Calculated properties

Crystal & Space group & System & Functional & Remark & Top optical phonon [cm⁻¹] & experiment \\
\hline
NaFeS3 & R-3 & +2% biaxial strain in the (0001) plane & vdW-DF3-opt1 & without LO-TO splitting & 398 & - \\
1T-tantalum disulfide & - & - & rVV10 & without LO-TO splitting & 361 & TaS2 (2H, P63/mmc): highest zone-centre phonon 400 cm⁻¹ (Raman spectroscopy) \\
Cd$_3$Sr$_2$O$_5$ & Immm, no. 71 & in the unit cell of Sr$_2$Zn$_3$O$_5$ & PET-OMat-S (machine-learned potential) & without LO-TO splitting & 771 & - \\
GaAuS$_2$ & Cc, no. 9 & - & r2SCAN & without LO-TO splitting & 401 & - \\
Pt$_4$Te$_4$SSe$_3$ & Cm, no. 8 & - & rVV10 & without LO-TO splitting & 262 & - \\
Ge$_3$Sn$_2$S$_3$Se$_2$ & R3m, no. 160 & under 2 GPa pressure & PET-OMAD-S (machine-learned potential) & without LO-TO splitting & 247 & - \\
In7P6Sb & R3m & - & SevenNet-l3i5 (machine-learned potential) & without LO-TO splitting & 333 & - \\
Pd2CuSn4 & R-3m & +5.4% shear strain between [0001] and [1-100] & HSE06 & without LO-TO splitting & 208 & - \\
In$_5$NP$_4$ & I$\bar{4}$, no. 82 & - & r2SCAN & without LO-TO splitting & 484 & - \\
PtRhIrTi & Pmmm, no. 47 & -3% uniaxial strain parallel to [100] & PET-OMAD-S (machine-learned potential) & without LO-TO splitting & 223 & - \\
KSe$_8$ & I$\bar{4}$m2, no. 119 & - & r2SCAN & doubtful: it relaxed to a cell whose proportions differ from the given one's by over 8%; without LO-TO splitting & 340 & - \\
IrRu & Pm-3m & - & LDA & doubtful; without LO-TO splitting & 183 & - \\
MgTe (magnesium telluride) & R$\bar{3}$m, no. 166 & +2% uniaxial strain parallel to [11$\bar{2}$0] & HSE06+D3 & without LO-TO splitting & 257 & - \\
Ag3Hg2In3Te8 & P-4 & - & SevenNet-l3i5 (machine-learned potential) & without LO-TO splitting & 157 & - \\
orthorhombic cesium lead bromide & - & +1.2% uniaxial strain parallel to [100] & r2SCAN & without LO-TO splitting & 148 & - \\
Zn$_4$MgS$_2$Se$_3$ & R3m, no. 160 & - & PBEsol & without LO-TO splitting & 351 & - \\
SiC$_2$N$_4$ & Pn$\bar{3}$m, no. 224 & under 4 GPa pressure & r2SCAN+D4 & without LO-TO splitting & 2539 & - \\
AlCo$_2$Si$_2$ & P$\bar{3}$m1, no. 164 & - & PET-OMat-S (machine-learned potential) & without LO-TO splitting & 420 & - \\
GaPt$_5$P & P4/mmm, no. 123 & - & r2SCAN & without LO-TO splitting & 351 & - \\
TiNiCuAl & F-43m & at 12 GPa & HSE06 & without LO-TO splitting & 346 & - \\
V4Ni & C2/m & - & MACE-MPA-0 (machine-learned potential) & without LO-TO splitting & 239 & - \\
RbScO2 & P63/mmc & -1% uniaxial strain along [1-100] & r2SCAN & without LO-TO splitting & 605 & - \\
AgTl₂AsTe₂ & I4̄m2 & - & PBEsol & without LO-TO splitting & 174 & - \\
AlGaScN$_3$ & Imm2, no. 44 & +1.5% uniaxial strain parallel to [010] & r2SCAN & without LO-TO splitting & 660 & - \\